{"compound": "Ga2BN2As", "space_group": "Imm2", "method": "DFT-PBEsol", "volume [Å³ per atom]": 12.1}
{"compound": "KCo2Se2", "space_group": "I4/mmm", "method": "hybrid DFT (HSE06)", "remark": "doubtful: it relaxed to a cell whose proportions differ from the given one's by over 8%", "volume [Å³ per atom]": 22.0}
{"compound": "Ga4Al2PSb4As", "space_group": "P1", "method": "PET-OMat-S (machine-learned potential)", "volume [Å³ per atom]": 27.3}
{"compound": "CdGe2O5", "space_group": "P-1", "method": "r2SCAN+D3(BJ)-ATM", "volume [Å³ per atom]": 11.1}
{"compound": "PtPd3Cu3", "space_group": "R-3", "method": "EAM (force field)", "volume [Å³ per atom]": 13.4}
{"compound": "BaTiV2O8", "space_group": "P-3m1", "method": "r2SCAN+D3(BJ)", "volume [Å³ per atom]": 15.4}
{"compound": "BiLaO3", "space_group": "R3c", "method": "DFT-PBEsol", "volume [Å³ per atom]": 16.6}
{"compound": "TaPd2Cu", "space_group": "P4/mmm", "method": "DFT-PBEsol", "volume [Å³ per atom]": 14.4}
{"compound": "Zn3SSeTe", "space_group": "Imm2", "method": "Stillinger-Weber (force field)", "volume [Å³ per atom]": 23.8}
{"compound": "Si2Ge", "space_group": "P43212", "method": "GAM", "volume [Å³ per atom]": 19.3}
{"compound": "Ba5Se3STe", "space_group": "Imm2", "method": "DFT-PBEsol", "volume [Å³ per atom]": 36.0}
{"compound": "Sc10Sb5As3Se2", "space_group": "Pm", "method": "DFT-PBEsol", "volume [Å³ per atom]": 22.1}
{"compound": "Zr3TiV8N4", "space_group": "I4mm", "method": "SG4", "volume [Å³ per atom]": 12.5}
{"compound": "MnFeNi2", "space_group": "R3m", "method": "DFT (r2SCAN)", "remark": "doubtful", "volume [Å³ per atom]": 11.8}
{"compound": "Mg4RhNi", "space_group": "P4/mmm", "method": "DFT (r2SCAN)", "volume [Å³ per atom]": 16.7}
{"compound": "Ag2TeI6", "space_group": "R-3", "method": "PET-OMat-S+D3(BJ) (machine-learned potential)", "volume [Å³ per atom]": 34.4}
{"compound": "Cd3Zn2S3Te2", "space_group": "Cm", "method": "PET-OMat-S (machine-learned potential)", "volume [Å³ per atom]": 27.3}
{"compound": "Ru4Co4Ni3Rh", "space_group": "Fmm2", "method": "DFT-PBEsol", "volume [Å³ per atom]": 11.8}
{"compound": "Sr2Pb4O4BrCl3", "space_group": "P1", "method": "rev-vdW-DF2", "volume [Å³ per atom]": 24.7}
{"compound": "WN (tungsten mononitride)", "space_group": "I4_1md", "method": "DFT (r2SCAN)", "volume [Å³ per atom]": 10.2, "experiment": "WN (P-6m2): volume 10.23 Å³/atom (diffraction)"}
{"compound": "Ta4In", "space_group": "C2/m", "method": "DFT-PBEsol", "volume [Å³ per atom]": 18.3}
{"compound": "Ti3Ir", "space_group": "Immm", "method": "PET-OMat-S (machine-learned potential)", "volume [Å³ per atom]": 15.8, "experiment": "Ti3Ir (Pm-3n): volume 15.71 Å³/atom (diffraction)"}
{"compound": "Hf2Ta2C3", "space_group": "R3m", "method": "DFT-PBEsol", "volume [Å³ per atom]": 12.9}
{"compound": "Hf3ZnO", "space_group": "Cmcm", "method": "MACE-MPA-0 (machine-learned potential)", "volume [Å³ per atom]": 16.3}
{"compound": "HfPt3S8", "space_group": "C2/m", "method": "MACE-MPA-0+D3(BJ) (machine-learned potential)", "volume [Å³ per atom]": 19.3}
{"compound": "AgAu3O4", "space_group": "P-1", "method": "MACE-MPA-0 (machine-learned potential)", "volume [Å³ per atom]": 16.5}
{"compound": "MgZnO2", "space_group": "Pmma", "method": "rigid-ion Morse (force field)", "volume [Å³ per atom]": 9.3}
{"compound": "Mg3Y3Au2Ag", "space_group": "P-62m", "method": "HSEsol+SOC", "volume [Å³ per atom]": 22.3}
{"compound": "Co2Ni", "space_group": "I4/mmm", "method": "PET-OMat-S (machine-learned potential)", "volume [Å³ per atom]": 10.8}
{"compound": "Ta5Sb4", "space_group": "I4/m", "method": "PET-MAD-S 1.6 (machine-learned potential)", "volume [Å³ per atom]": 21.0, "experiment": "volume 20.62 Å³/atom (293 K, diffraction)"}
{"compound": "Ca2AsH", "space_group": "P4/nmm", "method": "MACE-MPA-0 (machine-learned potential)", "volume [Å³ per atom]": 19.9}
{"compound": "Pb3Zn2Sn3S8", "space_group": "Cm", "method": "PET-MAD-S 1.6 (machine-learned potential)", "volume [Å³ per atom]": 25.5}